{"formula": "monoclinic Ge2Sb2Se5", "sg": "Cm", "case": "+1.6% biaxial strain in (010), no Poisson relaxation", "xc": "HSEsol", "calculated smallest direct gap [eV]": 0.453}
{"formula": "trigonal InAg2Ni", "sg": "P3m1", "xc": "DFT-r2SCAN", "N(E) within ~0.2 eV of EF [states/eV per atom]": 0.505, "mean Fermi velocity ⟨vF⟩ [10⁵ m/s]": 5.767}
{"formula": "monoclinic ZrGe3O8", "sg": "P2/c", "case": "ordered, space group P2/c, 50% unlike pairs", "xc": "MACE-MPA-0 (machine-learned potential)", "formation energy per atom [eV atom⁻¹]": -2.10}
{"formula": "orthorhombic GaRhTi2", "sg": "Pmmm", "xc": "PET-OMat-S (machine-learned potential)", "lowest optical-branch frequency at the BZ center (negative for an imaginary mode) [cm⁻¹]": 110.5}
{"formula": "rhombohedral NbZrN2", "sg": "R-3m", "xc": "PET-OMat-S (machine-learned potential)", "cell volume per atom [Å^3/atom]": 11.5}
{"formula": "orthorhombic Al3CoEuMg", "sg": "Pmma", "xc": "PBE+U", "highest spin magnetic moment among all atomic sites [μ_B]": 6.720}
{"formula": "rhombohedral Ni2ZrSrSb2", "sg": "R3m", "xc": "MACE-MPA-0 (machine-learned potential)", "C44 [GPa]": 38.21}
{"formula": "CoTe2", "case": "free-standing 2D crystal, isotropic in-plane strain of +1%", "xc": "DFT-PBE", "electron work function [eV]": 4.95}
{"formula": "tetragonal AlCu3Pd3Fe", "sg": "P-4m2", "xc": "DFT-PBEsol", "magnetic moment per atom [μ_B/atom]": 0.45}
{"formula": "trigonal ZnMg3Se4", "sg": "P3m1", "xc": "DFT-PBEsol", "electron effective mass m* [m_0]": 0.16}
{"formula": "SnSiO4", "sg": "I-4", "case": "on the lattice of GeSiO4", "xc": "DFT-PBEsol", "remark": "without LO-TO splitting", "maximum zone-center phonon frequency (no LO-TO splitting) [cm⁻¹]": 940}
{"formula": "trigonal Ni2Pd", "sg": "P-3m1", "xc": "DFT-PBE", "cell volume per atom [Å^3/atom]": 12.6}
{"formula": "delta3-MoN", "case": "(0001)-plane biaxial strain: +1%", "xc": "DFT-PBE", "cell volume per atom [Å^3/atom]": 10.3, "observed": "unstrained MoN (P63mc): volume 10.01 Å³/atom (diffraction)"}
{"formula": "ZnSn3O4", "sg": "I4mm", "case": "+1% uniaxial strain along [001]", "xc": "HSEsol", "remark": "doubtful: the k-points may have missed a band edge, or a crossing of bands", "calculated smallest direct gap [eV]": 2.652}
{"formula": "B2 MgAu", "sg": "Pm-3m", "case": "at 5 GPa", "xc": "PW91", "N(E) within ~0.2 eV of EF [states/eV per atom]": 0.279, "mean Fermi velocity ⟨vF⟩ [10⁵ m/s]": 13.50}
{"formula": "monoclinic InAlN2", "sg": "Cm", "case": "+1.5% biaxial strain in (001), no Poisson relaxation", "xc": "vdW-DF2", "electron effective mass m* [m_0]": 0.18}
{"formula": "W3Mo5", "sg": "C2/m", "xc": "EAM (force field)", "modulus of rigidity (Hill average) [GPa]": 136.4, "isotropic Young's modulus in the Voigt–Reuss–Hill (VRH) scheme [GPa]": 354.0}
{"formula": "hexagonal Sb", "sg": "P6_3/mmc", "xc": "PBE+D3(BJ)", "remark": "doubtful", "N(E) within ~0.2 eV of EF [states/eV per atom]": 0.441}
{"formula": "Si3N2P2", "sg": "P21/m", "case": "on the lattice of Ge3N2P2", "xc": "DFT-PBEsol", "nearest-neighbor distance averaged over all atoms [Å]": 1.937, "average first-shell bond length around the Si site [Å]": 1.893}
{"formula": "GeSSe", "case": "free-standing 2D crystal, in the unit cell of PtSSe", "xc": "DFT-r2SCAN", "remark": "doubtful", "IP [eV]": 6.72}
{"formula": "cubic TiSnBa2O6", "sg": "Fm-3m", "case": "pressurized to 5 GPa", "xc": "GW (G₀W₀@PBE)", "calculated smallest direct gap [eV]": 4.829}
{"formula": "monoclinic ZnSnSeTe", "sg": "Pm", "xc": "DFT (LDA)", "lowest optical-branch frequency at the BZ center (negative for an imaginary mode) [cm⁻¹]": 42.13}
{"formula": "c-BP", "case": "uniaxial strain ∥ [111]: +3%, transverse dimensions constant", "xc": "GW (G₀W₀@PBE)", "calculated VBM–CBM gap [eV]": 1.89, "observed": "unstrained BP (zinc blende, F-43m): band gap 2.0 eV"}
{"formula": "trigonal GaAlN2", "sg": "P3m1", "xc": "r2SCAN+rVV10", "cell volume per atom [Å^3/atom]": 10.8}
{"formula": "Mg2SSe", "sg": "P-4m2", "case": "+1% biaxial strain in the (001) plane", "xc": "DFT-PBEsol", "cell volume per atom [Å^3/atom]": 24.4}
{"formula": "tetragonal Ti3HfS8", "sg": "P-4m2", "xc": "LAK", "electron effective mass m* [m_0]": 0.21}
{"formula": "hexagonal MoHfS4", "sg": "P-6m2", "xc": "DFT-r2SCAN", "remark": "doubtful", "N(E) within ~0.2 eV of EF [states/eV per atom]": 0.118}
{"formula": "orthorhombic Ga2ZrCaSi2", "sg": "Imm2", "xc": "DFT-PBE", "N(E) within ~0.2 eV of EF [states/eV per atom]": 0.260}
{"formula": "orthorhombic SnCd2GeAs4", "sg": "Fmm2", "xc": "DFT-PBEsol", "ΔE relative to the I-4 configuration [meV/atom]": 35.81}
{"formula": "tetragonal ZnSc2Si", "sg": "P4/mmm", "xc": "SevenNet-l3i5 (machine-learned potential)", "C11 [GPa]": 88.79, "C12 [GPa]": 106.5, "C13 [GPa]": 74.34, "C33 [GPa]": 107.7, "C44 [GPa]": 41.31}
{"formula": "tetragonal ZrSi5N8", "sg": "I-4", "xc": "DFT-PBE", "calculated smallest direct gap [eV]": 3.485}
{"formula": "Al3GaP4", "sg": "P-43m", "case": "-0.8% biaxial strain in the (111) plane", "xc": "GW (G₀W₀@PBEsol)", "calculated VBM–CBM gap [eV]": 2.15}